When Ga4Al2P3SbAs2 in Cm is calculated with LDA, the atomic volume is 21.8 Å^3/atom. When a sheet of CdCl2-type CdBr2 in R-3m (2 layers) is calculated with LDA, the electron affinity is 4.28 eV. We ran LDA on a (10-10) thin film of AlAs (about 14 Å thick, with N for the outermost As) and found that its electron affinity is 4.00 eV. When a neutral Hf vacancy defect (next to 4 N and 3 O) in Hf2N2O in C2/m (30-atom cell) is calculated with PW91, the theoretical largest gap near EF is 1.204 eV. We ran HSE06@PBE on the (110) surface plane of orthorhombic tridymite (SiO2) in C2221 (13.2 Å film) and found that its electron affinity is 4.42 eV. Experiment gives SiO2 (phase not stated) an electron affinity of 0.9 eV. When a sheet of GeSb2Te4 in R3m (1 layer) is calculated with rev-vdW-DF2 (remark: doubtful), the E_vac − E_VBM is 5.32 eV. We ran optB88-vdW on a sheet of WTe2 in Pmn21 (1 layer) and found that its work function φ is 3.82 eV. Measurements on WTe2 (Pmn21) find a work function of 4.9 eV ((001) face, laser ARPES). When a sheet of WS2 in P63/mmc (1 layer) is calculated with optB88-vdW, the theoretical VBM–CBM gap is 1.82 eV. Measurements on WS2 (tetralayer, P63/mmc) find an optical gap of 1.49 eV (few layers, 4 layers, 300 K, photoluminescence). We ran PBE0@PBE on ZrHf2Se6 in P-31m and found that its theoretical VBM–CBM gap is 1.65 eV. When a sheet of Sb2SeTe2 in R3m (3 layers) is calculated with PET-MAD-S 1.6+D3(BJ) (machine-learned potential), the cleavage energy Ecl is 0.39 J m-2. When a (001) thin film of ZnMgO2 (about 9 Å thick ({100} on the underlying cubic axes)) is calculated with HSE06@PBE, the electron affinity is 3.02 eV. We ran PBEsol on Al3Ni3ZrHf2 in Amm2 and found that its atomic volume is 15.3 Å^3/atom. We ran WC on a 2D sheet of W2NbTaS8 (remark: doubtful: it includes the strain energy of another functional's geometry) and found that its ΔHf is -0.99 eV per atom. When Al2Ga2PAs3 in Amm2 is calculated with PBEsol, the K0 is 74 GPa. When NbTaLuLaO8 in P2 is calculated with PBEsol, the density ρ is 7.832 g cm⁻³, the mean nearest-neighbour distance is 1.983 Å, the length of lattice vector a is 5.163 Å, the b is 5.534 Å, the lattice parameter c is 5.345 Å and the lattice parameter β (conventional cell) is 96.53 degrees. When GaAl5Sb4As2 in Pm is calculated with PET-MAD-S 1.6 (machine-learned potential), the K0 is 55 GPa.